First-principles data

Formula & Symmetry & System & Functional & Remark & Computed band gap [eV] & experimental value \\
\hline
ordered InP$_{0.5}$As$_{0.5}$ & P-4m2 & - & r2SCAN meta-GGA & - & 0.57 & - \\
GaAlN2 & P3m1 & (11-20) surface, 9.4 Å film & PBE+D4 & - & 2.37 & - \\
TiCoSi & P-62m & - & DFT (PBEsol) & - & 0.00 & - \\
LuGa$_3$ & - & film with its surfaces parallel to the (111) planes, about 10 Å thick, with Al for the outermost Ga & DFT (PBEsol) & - & 0.00 & - \\
half-Heusler NbFeSb & - & (110) surface, 10.4 Å film & DFT-LDA & - & 0.00 & bulk NbFeSb (F-43m): band gap 0.51 eV (at an unstated temperature, from high-temperature transport measurements) \\
BiSbSe$_2$Te & C2/m & 2D sheet, 2 layers & PBE0@PBE & - & 1.42 & bulk BiSbSe2Te (alloy, R-3m): band gap 0.16 eV (300 K, onset of infrared transmittance) \\
ordered Mg$_{0.4}$Cd$_{0.4}$Hg$_{0.2}$Te$_{0.2}$Se$_{0.8}$ & C2 & (100) surface, 14.5 Å film & HSE06@PBE & doubtful: the cells may differ in a second way, such as a distortion that only some of them made, so their differences needn't come from the stated change & 1.83 & - \\
ordered Mg$_{0.4}$Hg$_{0.4}$Zn$_{0.2}$Te & Cm & - & PBE0@PBE & - & 2.15 & - \\
ordered SnS$_{0.5}$Se$_{0.5}$ & Amm2 & 2D sheet, 2 layers & HSE06@PBE & - & 1.22 & - \\
hexagonal diamond Si & P63/mmc & (11-20) surface, 5.7 Å film, hydrogen-capped & HSE06 hybrid DFT & - & 2.95 & bulk Si (4-layer polytype, P63/mmc): band gap 1.2 eV (optical transmission) \\
InSbTeSe$_2$ & - & 2D sheet & HSE06 hybrid DFT & - & 1.01 & - \\
Hg3S2Te & P3m1 & (11-20) surface, 6.6 Å film & DFT (PBEsol) & - & 0.85 & - \\
ordered NbWS$_{2.5}$Se$_{1.5}$ & Pm & - & PBE+D3(BJ) & - & 0.00 & - \\
TaAs & I4$_1$md & (110) surface, 4.9 Å film & HSE06 hybrid DFT & - & 0.00 & - \\
ordered Mg$_{0.4}$Cd$_{0.6}$Se$_{0.2}$Te$_{0.8}$ & Cm & (010) surface, 4.6 Å film & DFT (PBE) & - & 2.27 & - \\
ferroelectric LiNbO$_3$ & - & - & HSE06@PBE & - & 5.45 & band gap 4.0 eV (approximate value) \\
MgGeCS & Pmm2 & - & HSE06@PBE & - & 1.24 & - \\
theta-Al2O3 & C2/m & (001) surface, 16.5 Å film & BLYP & - & 2.86 & bulk Al2O3 (θ, C2/m): band gap 7.4 eV \\
zinc-blende ZnSe & - & - & MS2 & - & 1.53 & band gap 2.7 eV (p-type) \\
SnSSe & P-6m2 & - & r²SCAN+rVV10 & doubtful: it relaxed to a cell whose proportions differ from the given one's by over 8% & 0.00 & SnSSe (alloy, P-3m1): band gap 1.59 eV (nanostructure, diffuse reflectance) \\
LaRu2Si2 & I4/mmm & (101) surface, 11.7 Å film & DFT (PBE) & - & 0.00 & bulk LaRu2Si2 (ThCr2Si2 type, I4/mmm): band gap 0 eV (a metal, no gap) \\
Ti$_2$SO & Imm2 & (010) surface, 12.2 Å film & DFT (PBE) & - & 0.00 & - \\
Al4As3P & P-43m & - & GW (G₀W₀@PBE) & - & 1.89 & - \\
WSSe & P-3m1 & - & HSE06@PBE & - & 1.16 & WSSe (P3m1): optical gap 1.84 eV (film, 1 layer, photoluminescence band centre) \\